Computed values

r2SCANh run on strontium lithium aluminum nitride (space group P-1), on the r2SCAN structure finished: computed least direct gap = 4.37 eV
MS2 run on spinel MnV2O4 finished: computed least direct gap = 1.03 eV
r2SCAN run on Cr2AlC MAX phase (space group P63/mmc) finished: formation energy = -0.13 eV/atom
BLYP run on cubic barium difluoride (space group Fm-3m) finished: bulk modulus = 51 GPa; vs experimental value: bulk modulus 55.5 GPa (single crystal, 295 K, from single-crystal elastic constants)
PBE run on rock-salt LiCl (space group Fm-3m) finished: volume = 17.1 Å³/atom; vs experimental value: volume 17.00 Å³/atom (diffraction)
optB86b-vdW run on GdPd3 (space group Pm-3m) finished: formation energy = -0.87 eV/atom; vs experimental value: formation enthalpy -319 kJ/mol (powder, direct synthesis calorimetry)
revPBE+D3 run on spinel CdCr2S4 (space group Fd-3m) (remark: D3 may have made this false) finished: electronic permittivity = 10.0; vs experimental value: electronic permittivity 7 (normal cubic spinel, single crystal, 300 K, far-infrared reflectivity fit)
BLYP run on Zn2Mo3O8 (space group P63mc) finished: lattice constant a = 5.881 Å, lattice constant c = 10.160 Å; vs experimental value: a = 5.773, c = 9.912 Å (18 K, diffraction)